r2SCAN run on Ir2Te3 (Pbcn) finished: G-modulus = 73 GPa, tensile modulus = 184 GPa
r2SCAN run on holmium bismuth oxide Ho3BiO3 (C2/m) finished: G-modulus = 49 GPa, tensile modulus = 129 GPa
r2SCAN run on zinc blende ZnTe finished: G-modulus = 25 GPa, tensile modulus = 65 GPa; vs measured: shear modulus 23.4 GPa, Young's modulus 61.1 GPa
r2SCAN run on magnesium zinc fluoride Mg2ZnF6 (P321) finished: G-modulus = 48.4 GPa, tensile modulus = 125 GPa
r2SCAN+rVV10 run on lithium zinc iodide Li2ZnI4 (I-4) finished: G-modulus = 7.1 GPa, tensile modulus = 18.4 GPa
r2SCAN run on Th4Si3Te2 (R-3m) finished: G-modulus = 42 GPa, tensile modulus = 108 GPa
r2SCAN run on GeP2 (Pmc21) finished: G-modulus = 14.7 GPa, tensile modulus = 35.7 GPa
r2SCAN run on praseodymium copper silicide PrCu2Si2 (I4/mmm) finished: G-modulus = 79 GPa, tensile modulus = 193 GPa
r2SCAN+rVV10 run on calcium aluminum telluride CaAl2Te4 (C2/c) finished: G-modulus = 10.5 GPa, tensile modulus = 27.8 GPa
r2SCAN run on Heusler GaNbRu2 (Fm-3m) finished: G-modulus = 124 GPa, tensile modulus = 320 GPa
r2SCAN run on silver antimonide Ag7Sb (P-6m2) finished: G-modulus = 23.5 GPa, tensile modulus = 65.1 GPa
r2SCAN run on TaTiBaKO6 (R3m) finished: G-modulus = 51 GPa, tensile modulus = 134 GPa
r2SCAN run on chromium aluminum boride Cr8Al3B6 (Cmmm) finished: G-modulus = 178.3 GPa, tensile modulus = 414 GPa
r2SCAN+rVV10 run on Zn2NH2F3 (Pc) finished: G-modulus = 8.2 GPa, tensile modulus = 22.1 GPa
r2SCAN run on nickel beryllium boride Ni4BeB4 (C2/c) finished: G-modulus = 91.4 GPa, tensile modulus = 244 GPa
r2SCAN run on Li-Pd-Hg-Cd compound Li4PdHg2Cd (R3m) finished: G-modulus = 10 GPa, tensile modulus = 29 GPa
r2SCAN run on B2 CuPd (Pm-3m) finished: G-modulus = 50 GPa, tensile modulus = 137 GPa
r2SCAN run on BaYO(BO3) (P-6) finished: G-modulus = 47 GPa, tensile modulus = 122 GPa
r2SCAN run on CaTa4O11 (P6322) finished: G-modulus = 57 GPa, tensile modulus = 155 GPa
r2SCAN run on silver oxide Ag2O3 (Fdd2) finished: G-modulus = 39 GPa, tensile modulus = 102 GPa
r2SCAN run on Y-Pd-In compound YPd2In (P63/mmc) finished: G-modulus = 35 GPa, tensile modulus = 93 GPa
r2SCAN+rVV10 run on BiMgO4B (Pnma) finished: G-modulus = 37.1 GPa, tensile modulus = 94.8 GPa
r2SCAN run on praseodymium palladium silicide PrPd6Si4 (P-6m2) finished: G-modulus = 54 GPa, tensile modulus = 147 GPa
r2SCAN run on perovskite TaKO3 finished: G-modulus = 135 GPa, tensile modulus = 334 GPa; vs measured: shear modulus 124 GPa, Young's modulus 316 GPa
r2SCAN run on double perovskite Ba2CdWO6 (Fm-3m) finished: G-modulus = 61 GPa, tensile modulus = 159 GPa
r2SCAN run on magnesium vanadium nitride MgVN2 (R-3m) finished: G-modulus = 167.4 GPa, tensile modulus = 404 GPa
r2SCAN+U run on cobalt indium oxide CoInO3 (R3c), spin polarisation off finished: G-modulus = 104 GPa, tensile modulus = 265 GPa
r2SCAN run on α-AlNaH4 finished: G-modulus = 15 GPa, tensile modulus = 36 GPa
r2SCAN+rVV10 run on HgCs2I2F2 (I4/mmm) finished: G-modulus = 7.4 GPa, tensile modulus = 19.8 GPa
r2SCAN run on Yb-Ag compound YbAg4 (I4/m) finished: G-modulus = 22.6 GPa, tensile modulus = 61.7 GPa
r2SCAN+rVV10 run on Tl2SiF6 (P-3m1) finished: G-modulus = 12.2 GPa, tensile modulus = 33.1 GPa
r2SCAN run on MgH2 (I41/amd) finished: G-modulus = 22 GPa, tensile modulus = 56 GPa